At the PBEsol level, Ba3Pb2 [P43212] shows a density of 6.915 g/cm³, an average nearest-neighbor distance ⟨d_NN⟩ of 3.373 Å, an a of 6.646 Å, a cell length c of 17.97 Å and a Pb-site bond distance averaged over the first neighbor shell of 3.102 Å.

At the PBEsol level, rock-salt SnSe ((001) biaxial strain, ε = +1.6%) shows a density of 6.091 g/cm³, an average nearest-neighbor distance ⟨d_NN⟩ of 2.962 Å, a shortest center-to-vertex distance in the Sn coordination polyhedron of 2.962 Å, a longest Sn bond length in the first coordination shell of 3.016 Å and a strain along the (001) plane normal of -0.242 %. In experiments on unstrained SnSe (orthorhombic, Pnma), the density is 6.18 g/cm³.

At the PBEsol level, tetragonal AuCs₂Cl₄ [I4/mmm, #139] shows a density of 4.507 g/cm³, an average nearest-neighbor distance ⟨d_NN⟩ of 2.780 Å, an a of 5.229 Å, a cell length c of 16.30 Å and a Cl-site bond distance averaged over the first neighbor shell of 2.558 Å.

At the PBEsol level, tetragonal AlFeLu₂O₆ [I4/m, #87] (remark: not the ground state) shows a density of 8.578 g/cm³, an average nearest-neighbor distance ⟨d_NN⟩ of 1.943 Å, an a of 5.266 Å, a cell length c of 7.382 Å and a Fe-site bond length averaged over the 6 nearest neighbours of 1.948 Å.

At the rev-vdW-DF2 level, monoclinic Mg₃GeO₄ [Cm, #8] shows a density of 4.005 g/cm³, an average nearest-neighbor distance ⟨d_NN⟩ of 2.019 Å, an a of 4.284 Å, a lattice constant b of 4.220 Å, a cell length c of 9.796 Å and a lattice angle β of the conventional cell of 101.2 degrees.

According to PBE, hexagonal InN [P6₃/mmc, #194] has a density of 8.015 g/cm³, an average nearest-neighbor distance ⟨d_NN⟩ of 2.374 Å, an a of 3.290 Å, a cell length c of 5.693 Å and a shortest interatomic distance involving In of 2.374 Å. Experiment gives InN (hexagonal, P63mc) a density of 6.88 g/cm³ (298 K).

At the PBE level, cubic FeLi₄F₇ [F4̄3m, #216] shows a density of 2.430 g/cm³, an average nearest-neighbor distance ⟨d_NN⟩ of 1.861 Å, an a of 8.397 Å and a Fe-site bond length averaged over the 6 nearest neighbours of 1.983 Å.

At the PBEsol level, argutite (GeO₂) shows a density of 6.157 g/cm³, an average nearest-neighbor distance ⟨d_NN⟩ of 1.883 Å, an a of 4.424 Å, a cell length c of 2.883 Å and a shortest interatomic distance involving Ge of 1.883 Å. Measurements on GeO2 (P42/mnm) find a density of 6.239 g/cm³ (α, tetragonal, 293 K) and a = 4.397, c = 2.863 Å (diffraction).

According to PBEsol, trigonal Zn₂HgCdSe₄ [P3m1, #156] has a density of 6.220 g/cm³, an average nearest-neighbor distance ⟨d_NN⟩ of 2.512 Å, an a of 4.131 Å, a cell length c of 13.72 Å and a Se-site bond length averaged over the 4 nearest neighbours of 2.548 Å.

At the PBEsol level, orthorhombic Ni₂MnZr [Amm2, #38] shows a density of 7.745 g/cm³, an average nearest-neighbor distance ⟨d_NN⟩ of 2.477 Å, an a of 3.889 Å, a lattice constant b of 3.113 Å, a cell length c of 9.335 Å and a Mn-site bond length averaged over the 7 nearest neighbours of 2.569 Å.

At the PBEsol level, trigonal Al₂GaSb₃ [P3m1, #156] shows a density of 4.671 g/cm³, an average nearest-neighbor distance ⟨d_NN⟩ of 2.656 Å, an a of 4.345 Å, a cell length c of 10.63 Å and a Sb-site bond length averaged over the 4 nearest neighbours of 2.660 Å.

At the PBEsol level, rhombohedral Zn₅SSe₄ [R3m, #160] shows a density of 5.150 g/cm³, an average nearest-neighbor distance ⟨d_NN⟩ of 2.402 Å, an a of 3.948 Å, a cell length c of 48.37 Å and a Zn-site bond length averaged over the 4 nearest neighbours of 2.418 Å.

According to r2SCAN, clausthalite (PbSe) ((001) biaxial strain, ε = -2%) has a density of 8.391 g/cm³, an average nearest-neighbor distance ⟨d_NN⟩ of 3.023 Å, a shortest center-to-vertex distance in the Pb coordination polyhedron of 3.023 Å, a longest Pb bond length in the first coordination shell of 3.098 Å and a strain along the (001) plane normal of 0.412 %. In experiments on unstrained PbSe (clausthalite, cubic, Fm-3m), the density is 8.1 g/cm³ (single crystal).

According to PBEsol, CoCu [Pmmn] has a density of 9.373 g/cm³, an average nearest-neighbor distance ⟨d_NN⟩ of 2.423 Å, an a of 2.486 Å, a lattice constant b of 3.477 Å, a cell length c of 5.021 Å and a Cu-site bond length averaged over the 8 nearest neighbours of 2.476 Å.

At the PBEsol level, hcp Ag [P6₃/mmc, #194] shows a density of 10.76 g/cm³, an average nearest-neighbor distance ⟨d_NN⟩ of 2.848 Å, an a of 2.848 Å, a cell length c of 4.737 Å and a shortest interatomic distance involving Ag of 2.848 Å. As measured, it has a = 2.93, c = 4.79 Å (diffraction). As measured, Ag (Fm-3m) has a density of 10.5 g/cm³ (pure).

According to LDA, rhombohedral NiPt₂FeSi₂ [R3̄m, #166] has a density of 11.00 g/cm³, an average nearest-neighbor distance ⟨d_NN⟩ of 2.402 Å, an a of 3.547 Å, a cell length c of 23.31 Å and a Fe-site bond length averaged over the 6 nearest neighbours of 2.485 Å.

According to PBE+D3(BJ), trigonal NbS₂ [P3̄m1, #164] has a density of 4.765 g/cm³, an average nearest-neighbor distance ⟨d_NN⟩ of 2.469 Å, an a of 3.320 Å, a cell length c of 5.732 Å and a S-site bond length averaged over the 3 nearest neighbours of 2.469 Å. Experimentally, NbS2 (P-3m1) has a = 3.42, c = 5.938 Å (film, 293 K, synchrotron powder XRD). Experimentally, NbS2 (phase not stated) has a density of 4.4 g/cm³.

According to PBE, BaSrNb2O6 [Fm-3m] (-1.5% biaxial strain in the (001) plane) has a density of 6.292 g/cm³, an average nearest-neighbor distance ⟨d_NN⟩ of 2.190 Å, a shortest center-to-vertex distance in the Nb coordination polyhedron of 2.014 Å, a longest Nb bond length in the first coordination shell of 2.062 Å and a strain along the (001) plane normal of 0.846 %.

At the PBEsol level, tetragonal BiCaBa [I4/mmm, #139] shows a density of 5.931 g/cm³, an average nearest-neighbor distance ⟨d_NN⟩ of 3.262 Å, an a of 4.892 Å, a cell length c of 18.08 Å and a Ba-site bond length averaged over the 8 nearest neighbours of 3.512 Å.

According to PBE+D3(BJ), CdI2-type HfS₂ has a density of 6.243 g/cm³, an average nearest-neighbor distance ⟨d_NN⟩ of 2.536 Å, an a of 3.598 Å, a cell length c of 5.756 Å and a Hf-site bond length averaged over the 6 nearest neighbours of 2.536 Å. As measured, it has a density of 6.03 g/cm³ (hexagonal, theoretical density) and a = 3.635 Å (CdI2 type).

At the PBEsol level, rhombohedral La₄Se₃ [R3̄m, #166] shows a density of 6.272 g/cm³, an average nearest-neighbor distance ⟨d_NN⟩ of 2.982 Å, an a of 4.187 Å, a cell length c of 41.47 Å and a La-site bond length averaged over the 6 nearest neighbours of 3.255 Å.

According to PBEsol, monoclinic PbGe₉ [C2, #5] has a density of 7.257 g/cm³, an average nearest-neighbor distance ⟨d_NN⟩ of 2.660 Å, an a of 9.389 Å, a lattice constant b of 7.402 Å, a cell length c of 5.675 Å and a lattice angle β of the conventional cell of 92.81 degrees.

At the PBEsol level, tetragonal ZnPtNa₂ [P4/mmm, #123] shows a density of 6.663 g/cm³, an average nearest-neighbor distance ⟨d_NN⟩ of 2.504 Å, an a of 3.851 Å, a cell length c of 5.148 Å and a Na-site bond length averaged over the 10 nearest neighbours of 2.925 Å.

According to PBE, LiCu2SbI6 [P4/m] has a density of 4.420 g/cm³, an average nearest-neighbor distance ⟨d_NN⟩ of 2.971 Å, an a of 8.366 Å, a cell length c of 5.460 Å and a Cu-site bond length averaged over the 4 nearest neighbours of 3.277 Å.

According to PBEsol, cubic Fe [Fm3̄m, #225] (remark: doubtful) has a density of 9.419 g/cm³, an average nearest-neighbor distance ⟨d_NN⟩ of 2.406 Å, an a of 3.402 Å and a Fe-site bond length averaged over the 12 nearest neighbours of 2.406 Å. Experimentally, Fe (Fm-3m) has a = 3.577 Å (nanostructure). Experimentally, Fe (α, Im-3m) has a density of 7.87 g/cm³.

According to r2SCAN, SnGe2O3 [P4/mmm] has a density of 6.267 g/cm³, an average nearest-neighbor distance ⟨d_NN⟩ of 2.148 Å, an a of 3.020 Å, a cell length c of 18.13 Å and an O-site bond length averaged over the 6 nearest neighbours of 2.408 Å.

According to PBE, CuAu-ordered GaAlN₂ [P4̄m2, #115] has a density of 4.625 g/cm³, an average nearest-neighbor distance ⟨d_NN⟩ of 1.923 Å, an a of 3.168 Å, a cell length c of 4.462 Å and a N-site bond length averaged over the 4 nearest neighbours of 1.938 Å.

At the PBE level, cubic NiNa₂F₆ [Fm3̄m, #225] shows a density of 3.196 g/cm³, an average nearest-neighbor distance ⟨d_NN⟩ of 2.005 Å, an a of 7.689 Å and a Na-site bond length averaged over the 12 nearest neighbours of 2.721 Å.

At the PBEsol level, tetragonal InPbRbP₂ [P4̄m2, #115] shows a density of 4.344 g/cm³, an average nearest-neighbor distance ⟨d_NN⟩ of 2.904 Å, an a of 4.877 Å, a cell length c of 7.543 Å and a Pb-site bond length averaged over the 4 nearest neighbours of 2.761 Å.

At the PBEsol level, tetragonal NbTiSr₂O₆ [P4/mmm, #123] shows a density of 5.501 g/cm³, an average nearest-neighbor distance ⟨d_NN⟩ of 2.124 Å, an a of 3.963 Å, a cell length c of 7.919 Å and a Sr-site bond length averaged over the 12 nearest neighbours of 2.803 Å.

At the r2SCAN level, rhombohedral Al₂In₅N₅Sb₂ [R3m, #160] shows a density of 5.986 g/cm³, an average nearest-neighbor distance ⟨d_NN⟩ of 2.138 Å, an a of 3.480 Å, a cell length c of 74.70 Å and a N-site bond length averaged over the 4 nearest neighbours of 2.120 Å.

At the PBEsol level, tetragonal FeRbH₄ [P4/mmm, #123] (remark: not the ground state) shows a density of 3.661 g/cm³, an average nearest-neighbor distance ⟨d_NN⟩ of 1.811 Å, an a of 3.419 Å, a cell length c of 5.638 Å and a H-site bond distance averaged over the first neighbor shell of 1.665 Å.